First-principles data

According to r²SCAN+rVV10, Ag2SbBr5 (Cm) has a mean atomic volume of 31.3 Å3/atom.
At the r²SCAN level, Y3Mg4 (I4/mmm) shows a mean atomic volume of 27.2 Å3/atom.
At the r²SCAN level, Sr2RhTaO6 (Fm-3m) shows a mean atomic volume of 12.6 Å3/atom.
According to r²SCAN, NbIr5Ga4 (P4/mmm) has a mean atomic volume of 14.2 Å3/atom.
According to r²SCAN, Ag2AuSbS4 (Pmn21) has a mean atomic volume of 23.9 Å3/atom.
According to r²SCAN+rVV10, Ca2LaPaSe6 (R3) has a mean atomic volume of 30.3 Å3/atom.
At the r²SCAN+U+rVV10 level, RbCrBr3 (P-1) shows a mean atomic volume of 30.3 Å3/atom.
According to r²SCAN+U+rVV10, Mg3VI8 (R-3m) has a mean atomic volume of 33.9 Å3/atom.
According to r²SCAN, Hf3GeN (Cmcm) has a mean atomic volume of 16.1 Å3/atom.
According to r²SCAN+rVV10, Pt3Bi4 (C2/m) has a mean atomic volume of 24.5 Å3/atom.
At the r²SCAN level, SrLaGaO4 (Cmcm) shows a mean atomic volume of 13.3 Å3/atom.
At the r²SCAN level, RaIr2O6 (P-31m) shows a mean atomic volume of 15.7 Å3/atom.
At the r²SCAN+rVV10 level, C12H12HoNaO12 (C2221) shows a mean atomic volume of 9.9 Å3/atom.
According to r²SCAN, InPuF6 (Fm-3m) has a mean atomic volume of 20.8 Å3/atom.
According to r²SCAN, Mg5Rh4In (P4/mmm) has a mean atomic volume of 16.1 Å3/atom.
According to r²SCAN+rVV10, FrP15 (P-1) has a mean atomic volume of 25.2 Å3/atom.
According to r²SCAN+rVV10, RbBiS2 (R3m) has a mean atomic volume of 28.4 Å3/atom.
At the r²SCAN level, La2YAl (P4/mmm) shows a mean atomic volume of 29.8 Å3/atom.
According to r²SCAN+U, MnVO4 (C2/m) has a mean atomic volume of 11.9 Å3/atom.
At the r²SCAN level, YIr3Cu2 (P6/mmm) shows a mean atomic volume of 16.1 Å3/atom.
According to r²SCAN, Sc5IrIn4 (P4/mmm) has a mean atomic volume of 21.2 Å3/atom.
According to r²SCAN, Pt2AuZn3 (P4/mmm) has a mean atomic volume of 14.7 Å3/atom.
At the r²SCAN level, K2Ag (P6/mmm) shows a mean atomic volume of 37.9 Å3/atom.
At the r²SCAN level, RhPt2Ge4 (C2/m) shows a mean atomic volume of 16.8 Å3/atom.
At the r²SCAN level, Rb3TlF6 (I4/mmm) shows a mean atomic volume of 22.6 Å3/atom. Experiment gives it a volume of 20.11 Å³/atom (diffraction).
According to r²SCAN, K2Li2SrF7 (C2/m) has a mean atomic volume of 13.1 Å3/atom.
According to r²SCAN+U, GdFePoO6 (P-31c) has a mean atomic volume of 13.4 Å3/atom.
At the r²SCAN level, Ni7PtSi8 (P-1) shows a mean atomic volume of 12.3 Å3/atom.
According to r²SCAN, CaTaIr (P4/nmm) has a mean atomic volume of 23.5 Å3/atom.
According to r²SCAN+rVV10, InTe (P63/mmc) has a mean atomic volume of 30.0 Å3/atom. Experiment gives InTe (Fm-3m) a volume of 29.22 Å³/atom (diffraction).
According to r²SCAN, La4FeZn (C2/c) has a mean atomic volume of 29.9 Å3/atom.
At the r²SCAN level, Ca2Zn3Ga4Ge (P-4m2) shows a mean atomic volume of 19.0 Å3/atom.